DFT results

Formula	Space group	Case	experimental value	Method	Volume [Å³/atom]
AgC2N3	No. 62	-	volume = 14.53 Å³/atom (diffraction)	GGA-PBEsol	15
NbCd3	No. 221	-	volume = 18.72 Å³/atom (diffraction)	HSE	20
HfTiRuPtSb2	No. 9	+1.6% uniaxial strain along [010]	-	r2SCAN+rVV10	20
cotunnite-type CaH2	No. 62	-	volume = 11.98 Å³/atom (diffraction)	DFT-LDA	11
PbB2Se2S2	No. 5	-	-	WC	20
Si2Sn	P4/nmm	-	-	DFT-LDA	23
GaIn4P2As3	Imm2	+1% biaxial strain in the (001) plane	-	SevenNet-l3i5+D3(BJ) (machine-learned potential)	26
Rb2TlInO4	No. 10	-	-	r²SCAN	16